Simulation summary

compound, space group, case, method, average volume per atom [A^3/atom], expt.
Mg4LaY, F-43m, -4.5% biaxial strain in the (110) plane, HSE06, 25.8, -
Pd2PtAu, P4/mmm, -, PBEsol, 15.2, -
ordered PbS0.2Se0.6Te0.2, R3m, -, r2SCAN, 29.9, -
TaPd2Ga, P4/mmm, -, WC, 15.1, -
ordered In1.5Al0.5S3, Cm, at 6 GPa, r²SCAN+D3(BJ), 20.1, -
RhBiSe, P213, -, GAM, 23.0, -
gamma-Sr2GeSe4, -, -0.75% biaxial strain in the (001) plane, PET-OMAD-S (machine-learned potential), 27.9, unstrained Sr2GeSe4 (Ama2): volume = 28.70 Å³/atom (diffraction)
HfTiZn, P4/nmm, -, r²SCAN+SOC, 17.8, -